Calculated properties

According to r2SCAN+SOC, Pd4AuSn (space group C2) has a calculated VBM–CBM gap of 0.0 eV.

According to HISS, KYIn₂I₅Cl (space group P1, No. 1) has a calculated VBM–CBM gap of 3.7 eV.

At the DFT-PBEsol level, niobium arsenide (space group I4₁md, No. 109) (+3.6% shear strain between [100] and [001]) shows a calculated VBM–CBM gap of 0.0 eV. As measured, unstrained NbAs (I41md) has a band gap of 0 eV (metallic, no gap).

According to mBEEF, CsPbTlCl₆ (space group P312, No. 149) (+2% biaxial strain in the (11-20) plane) has a calculated VBM–CBM gap of 2.3 eV.

According to DFT-HSE06, magnesium germanium nitride (space group P6₃/mmc, No. 194) (on the lattice of FeGeN2) has a calculated VBM–CBM gap of 0.0 eV. Measurements on MgGeN2 (Pna21) find a band gap of 4.28 eV (film, optical transmittance).

At the DD-r2SCANH level, In₃GaAl₂N₆ (space group P3m1, No. 156) (-2.4% biaxial strain in the (0001) plane) shows a calculated VBM–CBM gap of 1.8 eV.

According to DFT-r2SCAN, titanium diselenide (space group P2₁/c, No. 14) (remark: doubtful: the gap is so narrow that the bands may be crossed or inverted) has a calculated VBM–CBM gap of 0.1 eV. Experimentally, TiSe2 (1T, normal state (1x1x1), P-3m1) has a band gap of 0.08 eV (300 K, ARPES).

According to DFT-HSE06, Cu₂InScO₄ (space group P2/m, No. 10) has a calculated VBM–CBM gap of 2.7 eV.

At the DFT-PBEsol level, In2Ga2S2TeSe (space group Pm) shows a calculated VBM–CBM gap of 1.0 eV.

According to DFT (LDA), KGaGe (space group P6₃/mmc, No. 194) has a calculated VBM–CBM gap of 0.2 eV.

According to vdW-DF3-opt1, Ag₂SnCl₆ (space group R-3, No. 148) has a calculated VBM–CBM gap of 1.5 eV.

At the DFT-PBEsol level, NiMoO₃ (space group R-3, No. 148) (+1% biaxial strain in the (0001) plane) shows a calculated VBM–CBM gap of 0.0 eV.